Task: estimate the HSE06@PBE result for Sn3Ge2SiN8 in Pm (+1.5% uniaxial strain along [100]).
Answer: calculated lowest direct band-gap energy E_dir 1.996 eV

Q: What does PBEsol give for AgAsSr in P4₂/mmc (remark: without LO-TO splitting)?
A: The ω_max(Γ) is 307 cm⁻¹.

Task: estimate the PBE result for Na6SbBi in P-6m2 (+0.5% uniaxial strain along [1-100]).
Answer: mean transverse strain ε_trans -0.112 %

Task: estimate the PBE+D4 result for ordered In₀.₅Al₀.₅Sb in P4̄m2 (under uniaxial strain of +2.4% in the [001] direction).
Answer: V/N 32.1 Å³/atom

Q: What does PBEsol give for double perovskite LiO₆ReSr₂ in Fm3̄m (under uniaxial strain of +1% in the [111] direction)?
A: The E_strained − E_unstrained is 0.600 meV atom⁻¹ and the uniaxial tensile stress (negative in compression) is 1.667 GPa.

Task: estimate the BLYP result for K₂Te₃ in Pnma.
Answer: directional harmonic mean hole mass ⟨1/mh*⟩⁻¹ 1.248 mₑ

Task: estimate the PBEsol result for an ultrathin sheet of MoSeTe (under an in-plane biaxial strain of +3%).
Answer: WF 4.81 eV

Q: What does RPBE give for CuHf in Pm3̄m (remark: doubtful)?
A: The DOS within ~0.2 eV of EF is 1.579 states/eV per atom.

Q: What does r2SCAN give for S₃W in P4/ncc?
A: The volumetric mass density is 4.617 g cm⁻³, the mean distance to the closest neighbouring atom is 2.199 Å, the a-axis lattice constant is 5.814 Å, the c is 11.92 Å and the first-shell ⟨d⟩ at the S site is 2.272 Å.

Task: estimate the PBEsol result for zincblende Si₀.₅Ge₀.₅ (-2.25% (001) biaxial strain, out-of-plane dimension fixed).
Answer: mean distance to the closest neighbouring atom 2.370 Å, shortest Ge–X distance (X in the first shell) 2.370 Å and d_max from Ge to its first coordination shell 2.370 Å

Task: estimate the r2SCAN result for As₃NSi₃ in P6₃/m (biaxially strained by +3% in the (0001) plane).
Answer: calculated lowest direct band-gap energy E_dir 1.109 eV

Task: estimate the r2SCAN result for HgPbSeTe in P3m1.
Answer: C11 42.98 GPa, C12 28.69 GPa, C13 29.33 GPa, C33 40.64 GPa and C44 -12.70 GPa

Task: estimate the PBE result for InB3Sb4 in R3m.
Answer: V/N 22.3 Å³/atom

Q: What does PBE give for LaYSc2O6 in Pm (at 1.5 GPa)?
A: The calculated lowest direct band-gap energy E_dir is 3.516 eV.

Task: estimate the r2SCAN+D3(BJ) result for HfS₃Se₃Zr₂ in P3m1 (under uniaxial strain of -3% in the [112̄0] direction).
Answer: mean transverse strain ε_trans 0.544 %

Task: estimate the MEAM (force field) result for dhcp Al in P63/mmc.
Answer: VRH shear modulus G 30.98 GPa, E_Hill 82.19 GPa, ΔE vs. FCC 15.59 meV atom⁻¹, ν (Hill average) 0.326, longitudinal wave velocity of the polycrystalline aggregate 6.674 km/s and speed of sound (shear waves, polycrystal) 3.388 km/s
When Al (Fm-3m) is measured, the shear modulus is 26.1 GPa, the Young's modulus is 70 GPa (thin rod), the Poisson's ratio is 0.34, the longitudinal speed of sound is 6.42 km/s (approximate) and the transverse speed of sound is 3.13 km/s (polycrystal, commercial purity foil, ultrasonic velocity).

Q: What does GFN1-xTB (tight binding) give for CGe in P6̄m2?
A: The V/N is 11.3 Å³/atom.

Task: estimate the PET-OMAD-S (machine-learned potential) result for willemite-II Si3N4 in I-43d (-2% uniaxial strain along [111]) (remark: without LO-TO splitting).
Answer: ω_max(Γ) 932 cm⁻¹
Measurements on unstrained Si3N4 (P63/m) find a highest zone-centre phonon of 1047 cm⁻¹ (Raman).

Q: What does PET-MAD-S 1.6 (machine-learned potential) give for Mo₃NbW₂ in C2/m (biaxially strained by -0.8% in the (010) plane)?
A: The V/N is 16.0 Å³/atom.

Q: What does PBEsol give for ordered Cd₀.₅Hg₀.₅Te in P4̄m2 (under uniaxial strain of -1% in the [100] direction) (remark: without LO-TO splitting)?
A: The ω_max(Γ) is 148 cm⁻¹.

Q: What does LDA give for an ultrathin sheet of Bi₂GeSe₂Te₂ (remark: doubtful)?
A: The ionization energy is 5.36 eV.

Task: estimate the LDA result for antifluorite Na2S in Fm-3m (+1.6% biaxial strain in the (001) plane) (remark: without LO-TO splitting).
Answer: ω_max(Γ) 212 cm⁻¹

Q: What does PBE give for FeRb₂Sb₄Zn₄ in Cmcm?
A: The V/N is 26.8 Å³/atom.

Task: estimate the rSCAN result for H₂KO₃PS in Cm (biaxially strained by +2% in the (100) plane).
Answer: calculated Eg 5.19 eV

Task: estimate the MACE-MPA-0 (machine-learned potential) result for Mg4PdO6 in R-3c.
Answer: min. optical phonon freq. at Γ (imag. as negative) -95.88 cm⁻¹

Task: estimate the PBE result for an ultrathin sheet of MoS₂ (uniaxial strain εyy = -0.8%, y in-plane and ⊥ shortest lattice vector).
Answer: mean distance to the closest neighbouring atom 2.406 Å, separation of the outermost nuclei along the surface normal 3.134 Å, shortest Mo–X distance (X in the first shell) 2.406 Å, d_max from Mo to its first coordination shell 2.413 Å and resulting in-plane strain in the transverse direction 0.200 %

Task: estimate the PBEsol result for Fe₂Ga in Cmmm (at 9 GPa).
Answer: magnetic moment 0.00 μ_B/atom

Q: What does PBEsol give for 4H-CSi (biaxially strained by -2.4% in the (0001) plane)?
A: The a-axis lattice constant is 3.006 Å, the c is 10.13 Å, the volumetric mass density is 3.358 g cm⁻³, the mean distance to the closest neighbouring atom is 1.853 Å, the shortest Si–X distance (X in the first shell) is 1.852 Å and the d_max from Si to its first coordination shell is 1.888 Å.
When unstrained CSi (4H, P63mc) is measured, a = 3.08 Å (may contain about 1 at% Al, X-ray diffraction) and the density is 3.2 g/cm³.

Q: What does HSE06 give for CdMn₂Te₃ in P3m1 (+2% uniaxial deformation along [0001], cell otherwise fixed)?
A: The largest local magnetic moment (spin contribution) is 4.442 Bohr magnetons.

Task: estimate the GLLB-SC result for ordered Mg₀.₅Zn₀.₅O in Pm.
Answer: calculated lowest direct band-gap energy E_dir 3.918 eV
When Mg0.5Zn0.5O (alloy, P63mc) is measured, the band gap is 4.5 eV (film).

Q: What does RPBE give for BIn₃P₄ in Pmmm (remark: doubtful: it relaxed to a cell whose proportions differ from the given one's by over 8%)?
A: The V/N is 22.2 Å³/atom.

Task: estimate the r2SCAN result for calcite-type BFeO₃ (treated as non-magnetic).
Answer: a-axis lattice constant 4.491 Å, c 13.58 Å, volumetric mass density 4.817 g cm⁻³ and mean distance to the closest neighbouring atom 1.488 Å
Measurements on BFeO3 (rhombohedral calcite structure, R-3c) find a = 4.626, c = 14.493 Å (single crystal). Measurements on BFeO3 (trigonal, R-3c) find a density of 4.28 g/cm³ (298 K, X-ray density).